Computed values

- stannite SnZnCu2Se4(001) surface: r2SCAN+rVV10 surface energy 0.47 J/m2
- cadmium zinc sulfide (CdZn3S4) (space group I-42m): HSE06 computed electronic band gap 2.94 eV; vs expt.: Cd0.25Zn0.75S (alloy, P63mc): band gap 3.2 eV (film, optical absorption)
- Ga4CdSb4S (space group R3m): HSE06+D3 magnetic moment 0.00 μ_B/atom
- BaSr3Zr4O12 (space group Pm): G0W0 from r2SCAN computed G0W0 band gap 5.71 eV
- intermetallic Mn2VGa (space group Fm-3m): r2SCAN mass density 6.91 g/cm3, formation energy with respect to competing phases -42 meV per atom, atomisation energy per atom 3.80 eV atom⁻¹, DOS at the Fermi level 0.49 per eV per atom
- TlBO3 (space group R-3c): HSE06 computed minimum direct band gap 2.86 eV, mass density 7.64 g/cm3, formation energy with respect to competing phases -14 meV per atom
- Hf5Hg3 (space group I4/mcm), (321) surface: r2SCAN surface energy 1.68 J/m2
- indium telluride (In4Te3) (space group Pnnm), (120) face: r2SCAN+rVV10 surface energy 0.45 J/m2
- intermetallic BaCa2Zn2 (space group Cmmm): r2SCAN magnetic moment 0.00 μ_B/atom
- calcium cadmium sulfide (CaCd4S5) (space group P3m1): r2SCAN magnetic moment 0.00 μ_B/atom
- mercury cadmium telluride (HgCd4Te5) (space group I-4): HSE06 computed minimum direct band gap 1.24 eV; vs expt.: HgCd4Te5 (alloy, F-43m): band gap 1.05 eV (300 K, optical transmission)
- palladium tin tungsten oxide (PdSn7W8O32) (space group C2): r2SCANh formation energy -1.92 eV atom⁻¹